| crystal | space group | system | functional | calculated min. direct gap [eV] | observed |
|---|---|---|---|---|---|
| InGaN2 | R3m | - | GW (G0W0 from PBEsol) | 0.866 | In0.5Ga0.5N (alloy, wurtzite, P63mc): band gap 1.75 eV (film, 295 K, optical absorption) |
| ScAlN2 | P3m1 | - | HSEsol | 4.343 | - |
| lead titanate | P4mm, #99 | (001) in-plane biaxial strain of +3%, no out-of-plane cell relaxation | mBJ | 2.811 | - |
| LiCdP | F-43m | on the lattice of LiZnP | GW (G0W0 from PBE) | 1.972 | unstrained LiCdP (half-Heusler, F-43m): band gap 1.3 eV |